DFT results

We ran PBEsol on marcasite-type FeSe2 [Pnnm] (+2% uniaxial strain along [001]) and found that its longest distance from Se to its first shell of neighbours is 2.564 Å and its mean transverse strain is -0.460 %.

We ran PBEsol on SnSr2 [Pnma] and found that its lattice constant a is 8.193 Å, its lattice constant b is 5.357 Å, its lattice constant c is 10.01 Å, its density is 4.443 g/cm³ and its mean distance to the nearest neighbour is 3.346 Å. Experimentally, it has a = 8.402, b = 5.378, c = 10.078 Å (experimental column, on the paper's own axes) and a density of 4.29 g/cm³ (NiSiTi type, X-ray diffraction).

When clausthalite (PbSe) is calculated with r2SCAN, the lattice constant a is 6.179 Å, the density is 8.058 g/cm³, the mean distance to the nearest neighbour is 3.089 Å, the shortest distance from Pb to its first shell of neighbours is 3.089 Å and the longest distance from Pb to its first shell of neighbours is 3.089 Å. In the lab, it shows a = 6.13 Å (powder X-ray diffraction) and a density of 8.15 g/cm³ (cubic).

We ran PBE on BN [F-43m] (under biaxial strain of -1% in the (111) plane) and found that its electron effective mass is 0.38 m_e.

We ran GFN1-xTB (tight binding) on zinc-blende AlAs (+1.5% biaxial (110) strain at constant perpendicular cell length) and found that its energy relative to the unstrained cell is 4.521 meV/atom and its mean in-plane stress, positive in tension is 2.151 GPa.

We ran LAK on AlTiCN [P3m1] (remark: doubtful: it includes the strain energy of another functional's geometry) and found that its formation energy is -0.91 eV/atom.

We ran PET-OMAD-S (machine-learned potential) on CsCl-type AuMg and found that its Poisson's ratio (Hill average) is 0.335, its longitudinal speed of sound in a polycrystal is 3.464 km/s, its transverse speed of sound in a polycrystal is 1.726 km/s and its elastic Debye temperature is 223.2 K.

When K3BrO [Pm-3m] (lattice fixed to that of K3AuO) is calculated with GW (G₀W₀@PBE), the theoretical smallest direct gap is 2.015 eV.

We ran PET-OMAD-S (machine-learned potential) on TaSiC2 [P-4m2] and found that its elastic constant C44 is 75.19 GPa, its Poisson's ratio (Hill average) is 0.329, its longitudinal speed of sound in a polycrystal is 6.302 km/s, its transverse speed of sound in a polycrystal is 3.182 km/s and its elastic Debye temperature is 461.7 K.

We ran MS2 on α-Sn (under biaxial strain of -3% in the (001) plane) and found that its density of states within about 0.2 eV of the Fermi level is 0.047 states/eV per atom.

When brucite MgH2O2 [P-3m1] (uniaxially strained by +1% along [11-20], zero transverse strain) is calculated with PBE+rVV10L, the energy relative to the unstrained cell is 0.202 meV/atom and the uniaxial stress, positive in tension is 1.579 GPa.

When Al2AsSb [P-4m2] (under biaxial strain of -1% in the (001) plane) is calculated with PBE, the energy relative to the unstrained cell is 1.601 meV/atom and the mean in-plane stress, positive in tension is -0.943 GPa.

When Mo2RuCu [P4mm] is calculated with PBE, the theoretical band gap is 0.00 eV.

We ran PBEsol on TiHfN2 [P4/nmm] (superlattice period 2 + 2) and found that its elastic Debye temperature is 625.8 K.

We ran PBE on tetragonal GeS2 [I-42d] (remark: doubtful) and found that its hole mass (harmonic mean over directions) is 0.655 m_e.

When HfMoN2 [P-6m2] is calculated with r2SCAN (remark: doubtful), the resistivity from phonons at 300 K (in the basal plane) is 116.8 μΩ cm, the resistivity from phonons at 300 K (along c) is 163.8 μΩ cm, the electron-phonon coupling constant λ is 1.473 and the electrons' mean free path at 300 K is 1.157 nm.